{"compound": "CsAuC2N2", "space_group": "#148", "method": "r2SCAN", "remark": "doubtful", "heat of formation [eV per atom]": -0.2}
{"compound": "La3Al", "space_group": "#221", "method": "r2SCAN", "remark": "doubtful: it includes the strain energy of another functional's geometry", "heat of formation [eV per atom]": -0.2}
{"compound": "BaLaFe2O6", "space_group": "#155", "method": "PBEsol", "heat of formation [eV per atom]": -2.3}
{"compound": "TaIrO4", "space_group": "Cmmm", "method": "revPBE", "heat of formation [eV per atom]": -1.7}
{"compound": "ordered Na0.5Li0.5TaO3", "space_group": "#65", "method": "r2SCAN", "heat of formation [eV per atom]": -2.9}
{"compound": "In2GaAl3P6", "space_group": "#8", "method": "MACE-MPA-0 (machine-learned potential)", "heat of formation [eV per atom]": -0.4}
{"compound": "HfNiGeSi", "space_group": "#6", "method": "PBEsol", "heat of formation [eV per atom]": -0.4}
{"compound": "Ba3ZrNb2O9", "space_group": "#164", "method": "r2SCAN", "heat of formation [eV per atom]": -3.3}
{"compound": "MoN", "space_group": "#194", "experiment": "MoN (phase not stated): formation enthalpy -70 kJ/mol, or -0.363 eV/atom", "method": "LDA", "heat of formation [eV per atom]": -0.8}
{"compound": "VPtTe4", "space_group": "#164", "method": "PET-OMat-S (machine-learned potential)", "heat of formation [eV per atom]": -0.3}
{"compound": "ZnBiS", "space_group": "#62", "method": "r2SCAN", "heat of formation [eV per atom]": -0.3}
{"compound": "Zn4GeSi3N8", "space_group": "P-4", "method": "PBE", "heat of formation [eV per atom]": -0.6}
{"compound": "Na2FeO2F", "space_group": "P-3m1", "method": "PBE+U", "heat of formation [eV per atom]": -2.2}
{"compound": "Ge7Se6Te", "space_group": "#12", "method": "MACE-MPA-0 (machine-learned potential)", "heat of formation [eV per atom]": -0.2}
{"compound": "TaS", "space_group": "#187", "method": "PBEsol", "heat of formation [eV per atom]": -0.9}
{"compound": "NiIn3", "space_group": "#71", "method": "PBE", "remark": "doubtful: it includes the strain energy of another functional's geometry", "heat of formation [eV per atom]": 0.0}
{"compound": "Au3Al2GaSe6", "space_group": "Cm", "method": "MS2", "remark": "doubtful: it includes the strain energy of another functional's geometry", "heat of formation [eV per atom]": -0.3}
{"compound": "Mn3Ni2O7", "space_group": "#63", "method": "PBE+U", "heat of formation [eV per atom]": -1.4}
{"compound": "SrPbP", "space_group": "#187", "method": "AM05", "heat of formation [eV per atom]": -0.4}
{"compound": "HfNiGe5", "space_group": "#123", "method": "BLYP", "remark": "doubtful: it includes the strain energy of another functional's geometry", "heat of formation [eV per atom]": 0.2}
{"compound": "Ga2AlP3", "space_group": "#186", "method": "PET-MAD-S 1.6 (machine-learned potential)", "heat of formation [eV per atom]": -0.6}
{"compound": "ScInGaN3", "space_group": "#15", "method": "r2SCAN+rVV10+SOC", "remark": "doubtful: it includes the strain energy of another functional's geometry", "heat of formation [eV per atom]": -0.8}
{"compound": "NiSnSb2", "space_group": "R3m", "method": "PET-OMat-S (machine-learned potential)", "heat of formation [eV per atom]": 0.1}
{"compound": "PdIn", "space_group": "#166", "experiment": "PdIn (Pm-3m): formation enthalpy -0.6364 eV/atom (powder, 320 K, liquid-tin solution calorimetry)", "method": "SevenNet-0 (machine-learned potential)", "heat of formation [eV per atom]": -0.4}
{"compound": "LaVO2S", "space_group": "#123", "method": "RPBE", "remark": "not the ground state; doubtful: it includes the strain energy of another functional's geometry", "heat of formation [eV per atom]": -2.0}
{"compound": "AgCrSi2O6", "space_group": "#15", "method": "PBE+U", "heat of formation [eV per atom]": -2.5}
{"compound": "Al6N5P", "space_group": "#187", "method": "PBE+D3", "remark": "doubtful: it includes the strain energy of another functional's geometry", "heat of formation [eV per atom]": -0.3}
{"compound": "Ga2AlAs3", "space_group": "#8", "system": "Cm ordering, 50% unlike pairs", "method": "PBEsol", "heat of formation [eV per atom]": -0.3}
{"compound": "Ni2PdIn3", "space_group": "#65", "method": "rSCAN", "remark": "doubtful: it includes the strain energy of another functional's geometry", "heat of formation [eV per atom]": -0.3}
{"compound": "Rb2K2V5O12", "space_group": "#164", "method": "PBE+U", "heat of formation [eV per atom]": -2.3}
{"compound": "Lu6AuCd", "space_group": "#200", "method": "PBE", "heat of formation [eV per atom]": -0.1}
{"compound": "NiSnS2", "space_group": "#164", "method": "MACE-MPA-0 (machine-learned potential)", "heat of formation [eV per atom]": -0.2}